Computed values

r2SCAN meta-GGA predicts that NaAgTe (F-43m) has an electron effective mass of 0.11 mₑ.

r2SCAN meta-GGA predicts that orthorhombic MgN₂Si (#33) has a length of lattice vector a of 5.272 angstrom, a lattice parameter b of 6.453 angstrom, a c lattice constant of 4.985 angstrom, a D_calc of 3.149 g cm⁻³, an average nearest-neighbor distance ⟨dNN⟩ of 1.822 angstrom and a minimum distance from Mg to its nearest neighbors of 2.065 angstrom. Experiment gives it a = 5.282, b = 6.459, c = 4.986 Å (293 K, powder XRD, on the paper's own axes) and a density of 3.12 g/cm³ (X-ray density, X-ray powder diffraction).

r2SCAN+rVV10 gives tetragonal AsNb (#109) ((110) biaxial strain, ε = +2%) an average volume per atom of 18 Å³/atom. As measured, unstrained AsNb (I41md) has a volume of 17.39 Å³/atom (diffraction).

HLE17 predicts that tetragonal ordered MgSe₀.₅Te₀.₅ (#122) ((100) biaxial strain, ε = +1.5%) has a theoretical E_gap of 3.2 eV.